First-principles data

MACE-MPA-0 (a learned potential that was trained on PBE), at its own relaxed structure and not DFT's gives Cu2La (space group P6/mmm, no. 191) an atomic volume of 21 A^3/atom. In experiments on Cu2La (P6/mmm), the volume is 20.76 Å³/atom (diffraction).

optB88-vdW predicts that α-CoI2 has an a-axis length of 3.912 Å and a c of 6.363 Å. In the lab, it shows a = 3.96, c = 6.65 Å (CdI2 type).